First-principles data

MgZn4Se5 (space group P3m1) / HSE06 / calculated bandgap: 2.45 eV
V5Si3N(0001) slab (space group P6_3/mcm) / r2SCAN / surface energy per unit area: 2.51 J m⁻²
CsCuO (space group I4/mmm) / r2SCAN+rVV10 / average volume per atom: 23.8 Å^3/atom; vs lab value: CsCuO (Ama2): volume = 25.60 Å³/atom (diffraction)
Al35GeAs18P18 (space group Pm) / r2SCANh / net magnetization: 0.00 μ_B/atom
CrB-type NdGa / PBEsol (remark: 4f levels left out) / calculated bandgap: 0.00 eV
K2GeTeO6 (space group R3), neutral O vacancy / HSE06 / ΔM_tot per vacancy: 0.00 Bohr magnetons
BiAl(BO3)2 (space group C2) / HSE06 / calculated minimum vertical gap between the valence and conduction bands: 6.01 eV / bandgap calculated with spin–orbit coupling (SOC): 5.17 eV
Cu2CoO5 (space group C2/c) / r2SCAN / B0: 187 GPa
Pt2Tl3 (space group R-3c), (01-12) surface / r2SCAN / surface energy per unit area: 0.52 J m⁻²
CuSn4S8 (space group F-43m) / r2SCAN / average volume per atom: 22.2 Å^3/atom
Sr3Al2O6 (space group R-3c), ion: O, by: vacancy, directions: 3 / r2SCAN (on a learned potential's structures, which DFT didn't relax again where its forces were small, with any size correction from that potential's own relaxations) (remark: here with no correction for the supercell's size) / migration barrier Em for 3D O diffusion by the vacancy mechanism: 1.20 eV
CaF2-type PtGa2 / r2SCAN+rVV10 / average volume per atom: 17.2 Å^3/atom; vs lab value: volume = 17.21 Å³/atom (diffraction)
Ta6Mo5Fe (space group Immm) / r2SCAN / average volume per atom: 16.3 Å^3/atom
C2F6 (space group C2/m), F interstitial / r2SCAN+rVV10, against HSE06's band edges / acceptor level above the VBM: 5.48 eV / depth of the defect's deepest level from the nearer band edge: 5.48 eV
NiWO4 (space group P2/c), start: r²SCAN / spin-polarised G0W0@r2SCAN (with r2SCAN+U's spin-orbit coupling added) / r2SCAN+G0W0 band gap with SOC: 3.44 eV / energy separation between spin-up and spin-down conduction band minima from single-shot GW on r2SCAN with SOC: 0.00 eV / r2SCAN+G0W0+SOC separation between the conduction band edge and the lowest unoccupied d state: 0.00 eV
AlGeTe3 (space group P-31m) / r2SCAN / energy cost of the most favourable interchange of two atoms of different species: 1.05 eV